DFT results

According to MACE-MPA-0 (machine-learned potential), PtRh3Al4 [Im-3m] (remark: without LO-TO splitting) has an ω$_{max}$(Γ) of 301 cm^-1.

At the LDA level, CsCl-type AgSc (+1% (001) biaxial strain) (remark: without LO-TO splitting) shows an ω$_{max}$(Γ) of 170 cm^-1.

According to PBEsol, Fe$_{2}$Pt$_{3}$Co$_{7}$ [No. 12] (remark: without LO-TO splitting) has an ω$_{max}$(Γ) of 271 cm^-1.

According to PBEsol, LaHf [No. 221] (remark: without LO-TO splitting) has an ω$_{max}$(Γ) of 128 cm^-1.

According to r²SCAN, HgGeSe [No. 31] (remark: doubtful: it relaxed to a cell whose proportions differ from the given one's by over 8%; without LO-TO splitting) has an ω$_{max}$(Γ) of 229 cm^-1.

At the PBEsol level, FePdSb [P4/nmm] (remark: without LO-TO splitting) shows an ω$_{max}$(Γ) of 242 cm^-1.

At the rVV10 level, HfZrTaTe$_{6}$ [No. 8] (remark: without LO-TO splitting) shows an ω$_{max}$(Γ) of 200 cm^-1.

According to rev-vdW-DF2, ZrMo2S8 [P-3m1] (remark: without LO-TO splitting) has an ω$_{max}$(Γ) of 521 cm^-1.

According to PET-MAD-S 1.6 (machine-learned potential), Rb$_{2}$Cd$_{2}$PAs [No. 156] (remark: without LO-TO splitting) has an ω$_{max}$(Γ) of 229 cm^-1.

According to Stillinger-Weber (force field), Hg$_{3}$Cd$_{5}$S$_{7}$Se [No. 156] (remark: without LO-TO splitting) has an ω$_{max}$(Γ) of 378 cm^-1.

According to SevenNet-l3i5 (machine-learned potential), AuRhO$_{2}$ [No. 166] (remark: without LO-TO splitting) has an ω$_{max}$(Γ) of 679 cm^-1.

According to PBEsol, TiScO$_{3}$ [No. 221] (remark: without LO-TO splitting) has an ω$_{max}$(Γ) of 716 cm^-1.

At the MACE-MPA-0 (machine-learned potential) level, Cd$_{2}$Zn$_{3}$STe$_{4}$ [No. 160] (remark: without LO-TO splitting) shows an ω$_{max}$(Γ) of 276 cm^-1.

According to PBEsol, SiAl$_{2}$C [No. 166] (remark: without LO-TO splitting) has an ω$_{max}$(Γ) of 618 cm^-1.

At the r²SCAN+D3(BJ) level, SnF4 [C2/c] (at 3 GPa) (remark: without LO-TO splitting) shows an ω$_{max}$(Γ) of 557 cm^-1.

According to SevenNet-l3i5 (machine-learned potential), CeZnMg [No. 194] (remark: without LO-TO splitting) has an ω$_{max}$(Γ) of 198 cm^-1.

According to PET-MAD-S 1.6 (machine-learned potential), NaAgZn$_{2}$F$_{6}$ [No. 123] (remark: without LO-TO splitting) has an ω$_{max}$(Γ) of 493 cm^-1.

According to SevenNet-l3i5 (machine-learned potential), FeCo$_{3}$Pd$_{4}$Ni$_{6}$ [No. 6] (remark: without LO-TO splitting) has an ω$_{max}$(Γ) of 317 cm^-1.

According to PBEsol, ScMnSi [No. 129] (remark: without LO-TO splitting) has an ω$_{max}$(Γ) of 382 cm^-1.

According to PET-OMat-S (machine-learned potential), MnFe3Pb4 [R3] (remark: without LO-TO splitting) has an ω$_{max}$(Γ) of 184 cm^-1.

According to MACE-MPA-0 (machine-learned potential), Ta2Ir5RuAl4 [I4/mmm] (remark: without LO-TO splitting) has an ω$_{max}$(Γ) of 349 cm^-1.

At the MACE-MPA-0 (machine-learned potential) level, Fe$_{2}$Al$_{3}$ [No. 139] (remark: without LO-TO splitting) shows an ω$_{max}$(Γ) of 365 cm^-1.

According to PET-OMat-S (machine-learned potential), SrCaCd$_{2}$O$_{4}$ [No. 139] (remark: without LO-TO splitting) has an ω$_{max}$(Γ) of 583 cm^-1.

According to HSE06, Ti$_{6}$Ga$_{2}$S [No. 225] (remark: without LO-TO splitting) has an ω$_{max}$(Γ) of 496 cm^-1.

At the MACE-MPA-0 (machine-learned potential) level, Ga2BN3 [Imm2] (at 2.5 GPa) (remark: without LO-TO splitting) shows an ω$_{max}$(Γ) of 856 cm^-1.

At the PBEsol level, Y$_{3}$Al$_{5}$O$_{12}$ (YAG) [No. 230] (in the unit cell of Y$_{3}$Fe$_{5}$O$_{12}$) (remark: without LO-TO splitting) shows an ω$_{max}$(Γ) of 816 cm^-1. As measured, unstrained Y3Al5O12 (garnet, Ia-3d) has a highest zone-centre phonon of 857 cm⁻¹ (powder, 300 K, Raman spectroscopy).

According to PET-OMat-S (machine-learned potential), Zr2CrMnCo2 [Cmcm] (remark: without LO-TO splitting) has an ω$_{max}$(Γ) of 291 cm^-1.

At the EAM (force field) level, TiFe$_{3}$Al$_{2}$ [No. 123] (remark: without LO-TO splitting) shows an ω$_{max}$(Γ) of 268 cm^-1.

According to r²SCAN+D3(BJ), C2H5N7O4 [P21/c] (at 0.5 GPa) (remark: without LO-TO splitting) has an ω$_{max}$(Γ) of 3427 cm^-1.

According to PBEsol, Cs2Na2HfS4 [C222] (remark: without LO-TO splitting) has an ω$_{max}$(Γ) of 369 cm^-1.

At the PBEsol level, Au2Pb3 [P63/mmc] (remark: without LO-TO splitting) shows an ω$_{max}$(Γ) of 112 cm^-1.

At the PBEsol level, TaNb$_{2}$VN$_{4}$ [No. 25] (+1% (001) biaxial strain) (remark: without LO-TO splitting) shows an ω$_{max}$(Γ) of 645 cm^-1.